Computed values

Compound, Space group, Functional, Remark, Result, measured
Cs6W2O9, Fm-3m, HSE06, -, "computed smallest direct band-gap energy E_g,dir 3.00 eV", -
CaYScHfO6, Pc, HSE06, -, "computed smallest direct band-gap energy E_g,dir 6.35 eV; computed band gap with SOC 6.32 eV; mass density 5.97 g cm⁻³; ΔE vs. competing phases 19 meV atom⁻¹", -
Zn3Ge7P6, I-43m, HSE06, -, "computed smallest direct band-gap energy E_g,dir 1.32 eV", -
MgBe2F6, C2/c, HSEsol, -, "computed smallest direct band-gap energy E_g,dir 9.80 eV; mass density 2.23 g cm⁻³; ΔE vs. competing phases 51 meV atom⁻¹", -
Cu3Al4SbSe6, R3, HSE06, -, "computed smallest direct band-gap energy E_g,dir 2.42 eV; computed band gap with SOC 2.33 eV", -
Al5Rh3O12, R3, HSE06, -, "computed smallest direct band-gap energy E_g,dir 3.86 eV; computed band gap with SOC 3.74 eV", -
CsAgSiTe3, C2/m, r²SCAN+rVV10, -, "computed smallest direct band-gap energy E_g,dir 1.28 eV", -
Cs2Pd3Te4, Fmmm, r²SCAN+rVV10, -, "computed smallest direct band-gap energy E_g,dir 0.89 eV", -
Mg3VS4, R-3m, HSE06, -, "computed smallest direct band-gap energy E_g,dir 2.72 eV", -
K2PdAs2, Cmcm, HSE06, -, "computed smallest direct band-gap energy E_g,dir 1.60 eV; computed band gap with SOC 1.53 eV", -
Cd5OS4, I-4m2, HSE06, -, "computed smallest direct band-gap energy E_g,dir 1.72 eV; computed band gap with SOC 1.70 eV; mass density 5.04 g cm⁻³; ΔE vs. competing phases 40 meV atom⁻¹", -
Mg3ScN3, P63/mmc, HSE06, -, "computed smallest direct band-gap energy E_g,dir 3.49 eV", -
Y3NbO7, C2221, HSE06, -, "computed smallest direct band-gap energy E_g,dir 4.74 eV; computed band gap with SOC 4.52 eV; mass density 5.38 g cm⁻³; ΔE vs. competing phases 5 meV atom⁻¹", -
K2BaSiTe4, P-421c, HSE06, -, "computed smallest direct band-gap energy E_g,dir 1.90 eV; computed band gap with SOC 1.79 eV", -
La6Sc4Al5SiO23N, C2, HSE06, -, "computed smallest direct band-gap energy E_g,dir 3.60 eV; computed band gap with SOC 3.56 eV; mass density 5.06 g cm⁻³; ΔE vs. competing phases 24 meV atom⁻¹", -
K4Co2W2N7, P-1, HSE06, -, "computed smallest direct band-gap energy E_g,dir 1.94 eV", -
MgSiSb2, I-42d, HSE06, -, "computed smallest direct band-gap energy E_g,dir 1.45 eV", -
RbHoO2, R-3m, HSE06, 4f levels left out, "computed smallest direct band-gap energy E_g,dir 5.30 eV; computed band gap with SOC 5.05 eV", -
Ag2PbMgS4, I-4, r2SCAN, -, "computed smallest direct band-gap energy E_g,dir 0.31 eV", -
K2PtSb2, Cmcm, HSE06, -, "computed smallest direct band-gap energy E_g,dir 0.90 eV", -
NdZnAsO, R-3m, HSE06, 4f levels left out, "computed smallest direct band-gap energy E_g,dir 1.37 eV; computed band gap with SOC 1.13 eV", "NdZnAsO (P4/nmm): optical gap 1.9 eV (roughly, at an unstated temperature, by optical measurement), band gap 1.9 eV (optical)"
CuScS2, C2/m, HSE06, -, "computed smallest direct band-gap energy E_g,dir 1.98 eV", CuScS2 (P3m1): smallest direct gap 2.3 eV (optical absorption)
SbO(AsO4), P4/n, HSE06, -, "computed smallest direct band-gap energy E_g,dir 4.00 eV; computed band gap with SOC 3.54 eV", -
Ba2TiO4, I4/mmm, HSE06, -, "computed smallest direct band-gap energy E_g,dir 3.51 eV; computed band gap with SOC 3.32 eV; mass density 6.04 g cm⁻³; ΔE vs. competing phases 37 meV atom⁻¹", Ba2TiO4 (P21/c): density 5.3 g/cm³ (pycnometric)
ZrSn2O6, Pbcn, HSE06, -, "computed smallest direct band-gap energy E_g,dir 4.33 eV", -
Mg2MnN2, C2/m, HSE06, -, "computed smallest direct band-gap energy E_g,dir 1.25 eV", -
Bi2NiO4, P21/c, HSE06, -, "computed smallest direct band-gap energy E_g,dir 3.13 eV", -
Cu3Ta4O12, Immm, HSE06, -, "computed smallest direct band-gap energy E_g,dir 0.89 eV; mass density 8.46 g cm⁻³; ΔE vs. competing phases 47 meV atom⁻¹", -
Mg2InVN4, I-42m, HSE06, -, "computed smallest direct band-gap energy E_g,dir 3.35 eV; computed band gap with SOC 2.56 eV", -
Rb3CuO2, P41212, HSE06, -, "computed smallest direct band-gap energy E_g,dir 3.07 eV; computed band gap with SOC 3.07 eV", -
MgBe2Cl6, Fdd2, HSE06, -, "computed smallest direct band-gap energy E_g,dir 7.37 eV", -
Na2HgGeO4, Pmn21, HSE06, -, "computed smallest direct band-gap energy E_g,dir 2.97 eV", -